Computed values

Sn2Ge3SSe4 (R3m) (+1.2% (10-10) biaxial strain) was studied in HSE06, where its computed VBM–CBM gap equals 0.42 eV.
Within GGA-PBEsol, BeHg3Se2Te2 (Cmm2) (remark: doubtful: the gap is so narrow that the bands may be crossed or inverted) is found to have a computed VBM–CBM gap of 0.11 eV.
Within r²SCAN, ilmenite-type magnesium metagermanate (uniaxial strain ∥ [0001]: +0.5%) is found to have a computed VBM–CBM gap of 4.78 eV. As measured, unstrained MgGeO3 (Pbca) has an optical gap of 5.68 eV (polycrystal, 295 K, diffuse reflectance).
Within HSE06, Mg2MoO4 (C2/c) is found to have a computed VBM–CBM gap of 2.32 eV.
Ce2Cu2Cd (Immm) was studied in PBEsol+SOC, where its computed VBM–CBM gap equals 0.00 eV.
FrKNaBi (P-3m1) (constrained to the FrKNaSb lattice) was studied in N12-SX, where its computed VBM–CBM gap equals 0.18 eV.
Ag3Hg2In3Se8 (P-4) was studied in HSE06, where its computed VBM–CBM gap equals 0.63 eV.
TiZr3S4Se4 (P3m1) (-0.5% uniaxial strain along [1-100]) was studied in HSEsol, where its computed VBM–CBM gap equals 0.78 eV.
Pb7SnS6Se2 (C2/m) was studied in HSE06, where its computed VBM–CBM gap equals 0.67 eV.
CN (Pnnm) was studied in GW (G₀W₀@r²SCAN), where its computed VBM–CBM gap equals 5.82 eV.
Within N12-SX, C11H7N (P21) (under 6 GPa) is found to have a computed VBM–CBM gap of 3.01 eV.
Ta6W5Nb (Immm) (-1.5% (001) biaxial strain) was studied in HSE06, where its computed VBM–CBM gap equals 0.00 eV.
AuZnInSe3 (P1) was studied in r²SCAN0, where its computed VBM–CBM gap equals 0.95 eV.
CaAuAs (I41md) was studied in HSE06, where its computed VBM–CBM gap equals 0.00 eV.
Within HISS, niobium digermanide (NbGe2) (I4/mmm) is found to have a computed VBM–CBM gap of 0.00 eV. Experiment gives NbGe2 (CrSi2 type, P6222) a band gap of 0 eV (metallic, no gap).
rock-salt SnAs (Fm-3m) was studied in HSE06, where its computed VBM–CBM gap equals 0.00 eV.